PBE predicts that CuAlCr4S8 [F-43m] (at 4 GPa) has a near-Fermi-level density of states (DOS, window half-width ≈ 0.4 eV) of 0.098 states/eV per atom, a spin polarisation in the vicinity of the Fermi level of 28.92 % and a highest spin moment of any atom of 2.921 μ_B. As measured, CuAlCr4S8 (F-43m) at ambient pressure has an ordered moment of 2.2 μB (for Cr, 2 K, powder neutron diffraction). r2SCAN gives WTaAl4 [#74] a near-Fermi-level density of states (DOS, window half-width ≈ 0.4 eV) of 0.519 states/eV per atom.